W₃Ti₂ [Fmmm, No. 69], ε_biax = -2.25% in the (010) plane, all other strains zero; r²SCAN; electronic DOS in a window of about ±0.2 eV centered on the Fermi energy: 1.004 states/eV per atom; total energy per atom referenced to zero strain: 26.16 meV per atom; mean in-plane stress (negative in compression): -12.36 GPa
TaTiO₄ [P4̄m2, No. 115], keeping the YTaO₄ lattice; PBE; electronic DOS in a window of about ±0.2 eV centered on the Fermi energy: 0.603 states/eV per atom; spin polarisation in the vicinity of the Fermi level: 87.34 %; maximum site-projected spin moment: 0.547 Bohr magnetons
face-centered cubic cobalt; r²SCAN; electronic DOS in a window of about ±0.2 eV centered on the Fermi energy: 0.640 states/eV per atom; average v_F: 5.502 10⁵ m/s; spin polarisation in the vicinity of the Fermi level: -60.25 %; arithmetic mean of the Voigt and Reuss shear moduli: 109.3 GPa; E_Hill: 280.0 GPa; second-order elastic constant C11: 288.7 GPa; vs experimental value: Young's modulus = 199.7 GPa (β (fcc), 298 K), C11 = 225 GPa (298 K); Co (hcp, P63/mmc): shear modulus = 76.4 GPa
ordered Mg₀.₂₅Zn₀.₇₅S [Pm3̄m, No. 221]; PBE (remark: doubtful); electronic DOS in a window of about ±0.2 eV centered on the Fermi energy: 0.078 states/eV per atom
Ni2Ge [P63/mmc], -2% biaxial strain in the (0001) plane; BLYP; electronic DOS in a window of about ±0.2 eV centered on the Fermi energy: 0.656 states/eV per atom; total energy per atom referenced to zero strain: 9.498 meV per atom; mean in-plane stress (negative in compression): -5.890 GPa
Ti₃TaSi₂Ge₂ [Pmmm, No. 47]; BLYP; electronic DOS in a window of about ±0.2 eV centered on the Fermi energy: 0.619 states/eV per atom
B2 TiRu [Pm-3m]; PBEsol; electronic DOS in a window of about ±0.2 eV centered on the Fermi energy: 0.254 states/eV per atom; average v_F: 7.322 10⁵ m/s
RhLaGe₃ [I4mm, No. 107]; PBEsol; electronic DOS in a window of about ±0.2 eV centered on the Fermi energy: 0.331 states/eV per atom
IrPt3Al4 [Pm]; MS2; electronic DOS in a window of about ±0.2 eV centered on the Fermi energy: 0.328 states/eV per atom
AlB₄N₄P [R3m, No. 160]; PBE; electronic DOS in a window of about ±0.2 eV centered on the Fermi energy: 0.047 states/eV per atom
Al₂Ti₄CN [P3̄m1, No. 164], [11̄00] axis strained uniaxially by -1%; PBEsol; electronic DOS in a window of about ±0.2 eV centered on the Fermi energy: 0.449 states/eV per atom; total energy per atom referenced to zero strain: 1.192 meV per atom; tension-positive uniaxial stress: -2.839 GPa
AlPd₃Hf₂Cl₂ [I4̄m2, No. 119]; optB88-vdW; electronic DOS in a window of about ±0.2 eV centered on the Fermi energy: 0.445 states/eV per atom